First-principles data

crystal & space group & system & theory & remark & result & experiment \\
\hline
trigonal GeSiCSn & P3m1, No. 156 & under uniaxial strain of -0.8% in the [112̄0] direction & LDA & - & density of states N(E) averaged over approximately EF ± 0.2 eV 0.043 states/eV per atom; E_strain 0.719 meV per atom; stress along the uniaxial loading direction (positive for tension) -1.553 GPa & - \\
trigonal Ga₂BAl₃N₆ & P31m, No. 157 & under biaxial strain of -2% in the (0001) plane & GGA-PBEsol & - & unit-cell parameter a 5.171 Å; c-axis lattice parameter 4.947 Å; ρ 4.569 g/cc; mean distance to the closest neighbouring atom 1.753 Å; d_min(Ga–first shell) 1.933 Å; longest center-to-vertex distance in the Ga coordination polyhedron 1.949 Å & - \\
ReMnAl2Ge2 & P-4m2 & - & GGA-PBEsol & - & ρ 7.808 g/cc; mean distance to the closest neighbouring atom 2.532 Å; unit-cell parameter a 4.017 Å; c-axis lattice parameter 5.804 Å; mean distance between the germanium site and the 10 closest atoms 2.745 Å & - \\
monoclinic Ga₃In₃As₅Sb & Pm, No. 6 & - & SevenNet-0 (machine-learned potential) & - & volume 28 A^3/atom & - \\
BiGaN2 & R-3m & - & revPBE & - & density of states N(E) averaged over approximately EF ± 0.2 eV 0.059 states/eV per atom & - \\
tetragonal CuPd₃ & I4/mmm, No. 139 & - & MACE-MPA-0 (machine-learned potential) & - & elastic stiffness constant C44 77.67 GPa; Poisson's ratio νH in the Hill approximation 0.348; polycrystalline P-wave velocity 4.425 km s⁻¹; polycrystalline transverse sound velocity 2.138 km s⁻¹; elastic Debye temperature θD 292.0 K & - \\
tetragonal ordered InP₀.₅As₀.₅ & P4̄m2, No. 115 & under uniaxial strain of +2% in the [001] direction & LDA & - & volume 26 A^3/atom & - \\
tetragonal gold dioxide & P4₂/mnm, No. 136 & - & rVV10 & - & formation energy per atom 0.0 eV/atom & - \\
PdAgCuSb & P3m1 & - & LAK & - & density of states N(E) averaged over approximately EF ± 0.2 eV 0.380 states/eV per atom & - \\
hexagonal Cr₃Mg₂O₈ & P6₃mc, No. 186 & - & PBE+U & - & unit-cell parameter a 5.861 Å; c-axis lattice parameter 9.460 Å & - \\
cubic perovskite strontium titanium trioxide & - & under biaxial strain of -3% in the (111) plane & GGA-PBE & - & effective mass of electrons 0.53 m₀ & SrTiO3 (Pm-3m): electron mass = 1.5 mₑ (a cyclotron mass, at a low temperature, by quantum oscillations, on electron-doped single crystals) \\
tetragonal strontium acetylide & I4/mmm, No. 139 & - & GGA-PBE & - & lowest zone-center optical phonon frequency (negative if imaginary) 180.6 cm^-1 & - \\
Sn4S7Te & P3m1 & -1.5% biaxial strain in the (0001) plane & PBE+D3(BJ) & - & density of states N(E) averaged over approximately EF ± 0.4 eV 0.168 states/eV per atom; E_strain 4.629 meV per atom; average in-plane normal stress (+ tensile, − compressive) -2.042 GPa & - \\
In4Se3S & R3m & - & PET-OMat-S+D3(BJ) (machine-learned potential) & - & VRH shear modulus G 12.61 GPa; E_VRH 32.42 GPa; elastic stiffness constant C11 63.28 GPa; elastic stiffness constant C12 18.61 GPa; elastic stiffness constant C13 11.56 GPa; elastic stiffness constant C33 32.01 GPa & - \\
PdNi3SiGe3 & Pm & +3.38% shear strain between [001] and [010] & GGA-PBE & - & density of states N(E) averaged over approximately EF ± 0.2 eV 0.312 states/eV per atom & - \\
trigonal VZrHfN₃ & P3m1, No. 156 & applied [112̄0]–[0001] shear of +6.75% & LDA & doubtful & density of states N(E) averaged over approximately EF ± 0.2 eV 0.508 states/eV per atom & - \\
tetragonal V₂GdLaO₆ & P4/mmm, No. 123 & - & GGA-PBE & not the ground state & formation energy per atom -2.8 eV/atom & - \\
trigonal ordered Ge₀.₇₅Sn₀.₂₅ & P3m1, No. 156 & - & TPSS & doubtful: it includes the strain energy of another functional's geometry & formation energy per atom 0.1 eV/atom & - \\
trigonal ordered Sn₀.₂Si₀.₈C & P3m1, No. 156 & under biaxial strain of +0.5% in the (112̄0) plane & GGA-PBE & - & calculated lowest direct band-gap energy E_dir 2.196 eV & - \\
tetragonal TaLi₂AsO₆ & P4/m, No. 83 & - & GGA-PBE & - & bulk elastic modulus 163 GPa & - \\
monoclinic ordered Sn₀.₇₅Ge₀.₂₅Se & Pm, No. 6 & - & GW (G0W0 from PBE) & - & calculated lowest direct band-gap energy E_dir 1.237 eV & - \\
monoclinic NiFe₃P₄ & Pm, No. 6 & under uniaxial strain of -1.5% in the [100] direction & GGA-PBEsol & - & calculated band gap Eg 0.0 eV & - \\
rhombohedral ordered Sc₀.₅Ga₀.₅N & R3̄m, No. 166 & - & GGA-PBEsol & - & hole effective mass (harmonic mean over directions) 0.642 m₀ & - \\
tetragonal Ti₂WHfO₈ & P4̄m2, No. 115 & under biaxial strain of +2% in the (110) plane & GGA-PBE & - & volume 13 A^3/atom & - \\